Computed values

We ran HSE06 on Ti2Si3C5 (space group P3m1) and found that its calculated smallest direct gap is 2.051 eV. When Rb2MnGeS4 (space group #121) is calculated with PBEsol, the bulk modulus is 27 GPa. We ran HSE06 on Ti5Si (space group #155) and found that its density of states within about 0.2 eV of the Fermi level is 0.465 states/eV per atom. When Cd2MgZn3Se6 (space group #1) (in the unit cell of Cd2MgZn3S6) is calculated with HSEsol, the calculated smallest direct gap is 2.581 eV. When K5CuO2Te (space group #123) is calculated with PBEsol, the shear modulus (Hill average) is 11.32 GPa, the Young's modulus (Hill average) is 29.46 GPa, the elastic constant C11 is 45.68 GPa, the elastic constant C12 is 9.17 GPa and the elastic constant C13 is 15.73 GPa. We ran r2SCAN on SiGe3S6Se2 (space group #1) and found that its calculated band gap is 2.06 eV. We ran r2SCAN on w-boron arsenide and found that its lowest optical phonon at the zone centre (negative if imaginary) is 138.9 cm⁻¹, its mean lattice thermal conductivity at 300 K is 1069 W/(m K), its lattice thermal conductivity across the c axis at 300 K is 1155 W/(m K), its lattice thermal conductivity along the c axis at 300 K is 898.6 W/(m K) and its mean lattice thermal conductivity at 300 K with a single isotope of each element is 1234 W/(m K). Measurements on BAs (F-43m) find a thermal conductivity of 1500 W/(m K) (295 K, nanosecond TDTR). Measurements on BAs (zincblende, F-43m) find a thermal conductivity of 1300 W/(m K) (single crystal, 298 K). We ran HSE06 on Cs2SrF4 (space group #139) (under an applied pressure of 1 GPa) and found that its lowest optical phonon at the zone centre (negative if imaginary) is 34.33 cm⁻¹.